r2SCAN predicts that GeO6Sb3 (P2_1) has a computed E_g (direct) of 2.29 eV.

HSE06 gives MgVS2 (R-3m) a computed E_g (direct) of 2.96 eV.

HSE06 gives Al4O12Ti3 (C2/m) a computed E_g (direct) of 4.21 eV, a density of 3.78 g cm⁻³ and an energy above the convex hull of competing phases of 22 meV/atom.

r2SCAN+U gives Cu2GaLiO8Ti2 (Imm2) a computed E_g (direct) of 2.11 eV and a computed band gap with SOC of 1.93 eV.

HSE06 gives AgBa4Ca2Hf8NdO24 (P1) (remark: 4f levels left out) a computed E_g (direct) of 5.02 eV.

HSE06 predicts that ZnTiN2 (zinc titanium nitride) (I-42d) has a computed E_g (direct) of 3.76 eV, a density of 4.89 g cm⁻³ and an energy above the convex hull of competing phases of 16 meV/atom.

HSE06 gives Be2N3P (Cc) a computed E_g (direct) of 4.96 eV, a density of 3.26 g cm⁻³ and an energy above the convex hull of competing phases of -156 meV/atom.

HSE06 gives In5O18RhV2Zn4 (C2/m) a computed E_g (direct) of 2.87 eV, a density of 6.36 g cm⁻³ and an energy above the convex hull of competing phases of 35 meV/atom.

HSE06 gives CsP2S6Tl (Imm2) a computed E_g (direct) of 2.86 eV.

HSE06 gives YTa2NbO6 (Cm) a computed E_g (direct) of 0.68 eV and a computed band gap with SOC of 0.62 eV.

HSE06 gives F10Si3 (C2) a computed E_g (direct) of 3.26 eV, a density of 1.79 g cm⁻³ and an energy above the convex hull of competing phases of 48 meV/atom.

r2SCAN+U predicts that Cu3Li5O12Ti4 (C2/m) has a computed E_g (direct) of 2.22 eV.

HSE06 gives kesterite Cu2SiTe4Zn a computed E_g (direct) of 1.55 eV, a density of 5.63 g cm⁻³ and an energy above the convex hull of competing phases of -11 meV/atom. As measured, Cu2SiTe4Zn (stannite, I-42m) has a density of 5.77 g/cm³ (300 K, X-ray). As measured, Cu2SiTe4Zn (tetragonal, I-42m) has a band gap of 1.47 eV.

HSE06 predicts that CuRbSe (P-6m2) has a computed E_g (direct) of 1.37 eV.

r2SCAN0 gives CaWO4 (calcium tungstate) (Cmcm) a computed E_g (direct) of 7.33 eV, a density of 5.42 g cm⁻³ and an energy above the convex hull of competing phases of 97 meV/atom. Measurements on CaWO4 (scheelite, I41/a) find a density of 6.1 g/cm³ (synthetic).

HSE06 predicts that F2OSn (C2/c) has a computed E_g (direct) of 3.95 eV.

HSE06 gives Li2Mg2SiTe (R-3m) a computed E_g (direct) of 1.90 eV.

r2SCAN+rVV10 predicts that CdBe3Se4 (Pmn21) has a computed E_g (direct) of 3.10 eV.

HSE06 gives TiO2 (titanium dioxide) (C2/m) a computed E_g (direct) of 4.78 eV. In the lab, TiO2 (anatase, I41/amd) shows a smallest direct gap of 3.98 eV (experiment quoted from earlier work).

HSE06 gives BaSnO3 (P63/mmc) a computed E_g (direct) of 3.59 eV, a density of 6.91 g cm⁻³ and an energy above the convex hull of competing phases of 27 meV/atom. When BaSnO3 (Pm-3m) is measured, the smallest direct gap is 3.5 eV (single crystal, onset of direct absorption, approximate, ellipsometry). When BaSnO3 (cubic perovskite, Pm-3m) is measured, the density is 7.23 g/cm³ (calculated from measured lattice constant).

HSE06 gives F6Pb4Te (R-3m) a computed E_g (direct) of 3.16 eV.

r2SCAN gives Ca2Ga2O5 (Ima2) a computed E_g (direct) of 3.00 eV.

HSE06 predicts that rock-salt radium selenide has a computed E_g (direct) of 3.16 eV.

HSE06 gives Ba2Ir2O9Sr (P6_3/mmc) a computed E_g (direct) of 2.23 eV, a density of 7.42 g cm⁻³ and an energy above the convex hull of competing phases of 14 meV/atom.